Task: estimate the r2SCAN result for YSc2AlInN5 (C2/m, #12).
Answer: hole effective mass (harmonic mean over directions) 0.734 m₀ and formation energy referenced to the C2/m phases of YSc2In2N5 and YSc2Al2N5 14.44 meV per atom

Q: What does HSE06 give for a neutral Zn vacancy (site 1 of 4) in AgZn7Ga4 (P-3m1) (48-atom cell)?
A: The mean density of states in a window of roughly ±0.4 eV centred on E_F is 0.283 states/eV per atom.

Q: What does DD-r2SCANH give for P replacing C in H6CdI2C2N2O2 (P-1, #2) (1/4 substitution)?
A: The calculated largest spacing between adjacent energy levels near the Fermi level is 3.706 eV, the calculated energy separation between the highest filled and lowest empty states is 3.706 eV, the net spin magnetisation per cell is 1 μ_B and the largest atomic spin magnetic moment is 0.252 μ_B.

Task: estimate the PBEsol result for Ti4Ta3CrN6 (titanium tantalum chromium nitride) (C2/m, #12).
Answer: calculated electronic band gap 0.00 eV

Q: What does HSE06 give for a (001)-oriented surface of Zr3As2 (zirconium arsenide) (Pnma, #62) (10.1 Å thick film)?
A: The work function φ is 3.94 eV.

Task: estimate the r2SCAN result for a neutral Sn-on-Se antisite (next to 3 In and 1 Mg) in MgSnIn4Se8 (R3m) (28-atom cell, from the pure elements).
Answer: formation enthalpy 2.60 eV

Task: estimate the HSE03+SOC result for a (110)-oriented surface of intermetallic Mg2AuSn (P4/mmm, #123) (13.8 Å thick film).
Answer: mean density of states in a window of roughly ±0.2 eV centred on E_F 0.315 states/eV per atom

Task: estimate the r2SCAN result for intermetallic ZnSnBi2 (I-42d, #122).
Answer: ΔH_f 0.05 eV atom⁻¹

Task: estimate the r2SCAN+D3(BJ)-ATM+SOC result for a (100)-oriented surface of Sc3InN4 (scandium indium nitride) (Pmmn, #59) (8.0 Å thick film).
Answer: surface energy σ 2.93 J/m^2

Task: estimate the SCAN+rVV10 result for the (010) surface of YAsS (Pnma) (7.5 Å film).
Answer: VBM depth below vacuum 5.01 eV

Task: estimate the PBEsol result for a (010)-oriented surface of CuCd2GaS4 (copper cadmium gallium sulfide) (Cm, #8) (5.8 Å thick film).
Answer: surface energy σ 0.41 J/m^2

Task: estimate the PBEsol result for intermetallic Au8Ag3In2 (Cmmm, #65) (remark: without LO-TO splitting).
Answer: ω_max(Γ) 169 cm^-1

Q: What does HSE06 give for a neutral Al vacancy defect in YSc3Al2N6 (yttrium scandium aluminum nitride) (P2/m, #10) (24-atom cell, μ_i = μ_i(pure element)) (remark: doubtful: it includes the strain energy of another functional's geometry)?
A: The formation enthalpy is 7.09 eV.

Task: estimate the MS-PBEl result for Ag4Zn2Ga5 (C2/m).
Answer: mean density of states in a window of roughly ±0.4 eV centred on E_F 0.303 states/eV per atom

Q: What does HSE06 give for a neutral Nb vacancy defect (site 3 of 3) in TaNb3W2C3 (tantalum niobium tungsten carbide) (P3m1, #156) (36-atom cell, μ_i = μ_i(pure element)) (remark: doubtful: it includes the strain energy of another functional's geometry)?
A: The formation enthalpy is 4.95 eV.

Task: estimate the GAM result for a neutral In vacancy defect (next to 1 In and 3 Te) in InGaSTe (Pm, #6) (32-atom cell, μ_i = μ_i(pure element)) (remark: doubtful: it includes the strain energy of another functional's geometry).
Answer: formation enthalpy 0.98 eV

Q: What does r2SCAN give for a (010)-oriented surface of HfTa2C2 (hafnium tantalum carbide) (Immm, #71) (6.5 Å thick film)?
A: The avg. NN distance r_NN is 2.153 Å, the z_max − z_min of the slab's atomic positions is 4.630 Å and the closest atom–atom distance is 2.053 Å.

Task: estimate the PBEsol result for WSi4C5 (R3m, #160).
Answer: ΔH_f -0.03 eV atom⁻¹

Q: What does PBEsol give for intermetallic ScHfIr2 (P4/mmm, #123)?
A: The incompressibility is 189 GPa.

Q: What does MS-PBEl give for manganese diantimonide (Pa-3, #205)?
A: The mean density of states in a window of roughly ±0.4 eV centred on E_F is 0.304 states/eV per atom, the spin polarisation in the vicinity of the Fermi level is 2.26 % and the largest atomic spin magnetic moment is 3.231 μ_B.
Experimentally, MnSb2 (Pnnm) has an ordered moment of 2.7 μB (for Mn, 4 K, powder neutron diffraction).

Task: estimate the LAK result for scandium monoxide (R-3m, #166).
Answer: calculated largest spacing between adjacent energy levels near the Fermi level 0.455 eV

Task: estimate the PBEsol result for a neutral S vacancy in RbLaS2 (R-3m) (28-atom cell) (remark: doubtful: the moment doesn't fit the electron count, so bands are partly filled on this k-mesh).
Answer: net spin magnetisation per cell 0.769 μ_B and largest atomic spin magnetic moment 0.026 μ_B

Q: What does r2SCAN+SOC give for a neutral S vacancy (next to 1 Cd, 2 Hg and 1 Zn) in CdHgZn2S4 (Pm) (32-atom cell, from the pure elements) (remark: doubtful: it includes the strain energy of another functional's geometry)?
A: The formation enthalpy is 1.42 eV.

Q: What does HSEsol give for Zn replacing Cu in Zr2CuTe4 (zirconium copper telluride) (I4_1/amd, #141) (1/4 substitution)?
A: The mean density of states in a window of roughly ±0.4 eV centred on E_F is 0.370 states/eV per atom.

Q: What does r2SCAN give for a (11-20)-oriented surface of MgTi2C (magnesium titanium carbide) (R3m, #160) (9.2 Å thick film)?
A: The mean density of states in a window of roughly ±0.2 eV centred on E_F is 0.741 states/eV per atom.

Q: What does HSE06 give for Au substituting for Al (site 4 of 4) in kyanite (Al2SiO5) (P-1) (1 in 8)?
A: The calculated largest spacing between adjacent energy levels near the Fermi level is 2.596 eV, the calculated energy separation between the highest filled and lowest empty states is 1.833 eV, the net spin magnetisation per cell is 2 μ_B and the largest atomic spin magnetic moment is 1.020 μ_B.
When undoped Al2SiO5 (kyanite, P-1) is measured, the band gap is 9.4 eV (300 K, normal-incidence specular reflectance).

Q: What does PBEsol give for La replacing Sc in intermetallic ScIrCoGa (F-43m, #216) (1/8 substitution)?
A: The substitution energy is 2.63 eV.

Q: What does PBEsol give for I substituting for Se (next to 1 Nb and 2 Se) in a sheet of NbSe5 (1 in 30)?
A: The work function φ is 4.63 eV.

Q: What does r2SCAN give for a (10-11)-oriented surface of Fe3AlGe (iron aluminum germanide) (R-3m, #166) (8.4 Å thick film) (remark: doubtful)?
A: The surface energy σ is 1.78 J/m^2.

Task: estimate the HSE06 result for a neutral Rh-on-Hf antisite in Hf3Rh2In3 (P31m) (48-atom cell, from the pure elements) (remark: doubtful: it includes the strain energy of another functional's geometry).
Answer: formation enthalpy 1.29 eV

Task: estimate the PBEsol result for a neutral Ta-on-Sc antisite in ScTaFe4 (F-43m) (24-atom cell, from the pure elements).
Answer: formation enthalpy 0.09 eV

Task: estimate the PBEsol result for a neutral N vacancy (site 3 of 5) in Zr5V2C2N5 (P1) (28-atom cell, from the pure elements) (remark: doubtful: the cells may differ in a second way, such as a distortion that only some of them made, so their differences needn't come from the stated change).
Answer: formation enthalpy 3.30 eV